Simulation summary

ordered Ge$_{0.25}$Si$_{0.75}$ (space group P3m1); r2SCAN; lattice constant a 3.868 Å; lattice constant c 19.19 Å; density 3.144 g/cm³; mean distance to the nearest neighbour 2.370 Å
B$_{8}$CaHfNb$_{2}$ (space group Immm); HSEsol; density of states within about 0.4 eV of the Fermi level 0.132 states/eV per atom
ClCuO$_{2}$Sr$_{2}$ (space group R-3m); r²SCANh; calculated smallest direct gap 3.882 eV
LiNa$_{2}$SSe$_{3}$Ta (space group Cm); r2SCAN (remark: doubtful); hole mass (harmonic mean over directions) 3.331 m_e
wurtzite BeS, under biaxial strain of +2% in the (0001) plane; AM05; energy relative to the unstrained cell 7.690 meV/atom; mean in-plane stress, positive in tension 4.215 GPa
La2ScAu (space group P4mm); PET-OMat-S (machine-learned potential); bulk modulus 38 GPa
AlBiCdTe (space group R3m); mBJ; calculated smallest direct gap 0.664 eV
Ge$_{2}$N$_{2}$O (space group Cmc2$_{1}$), uniaxial strain ε = +1% along [010]; PET-MAD-S 1.6 (machine-learned potential); volume 14 Å³ per atom [measured: unstrained Ge2N2O (Cmc21): volume = 13.68 Å³/atom (diffraction)]
Nb$_{2}$Si$_{6}$Ta (space group C222); PBEsol; lowest optical phonon at the zone centre (negative if imaginary) 127.4 cm⁻¹; electron-phonon coupling constant λ 0.364; electrons' mean free path at 300 K 7.414 nm
Al$_{2}$Mo$_{5}$Rh (space group P-4m2); PBEsol; resistivity at 300 K 41 μΩ cm
Ba2AgAu4As3 (space group P-4m2); PBEsol (remark: without LO-TO splitting); highest zone-center phonon frequency 195 cm⁻¹
GaO$_{6}$SSb (space group P312); PBEsol; mean electron effective mass 0.64 electron masses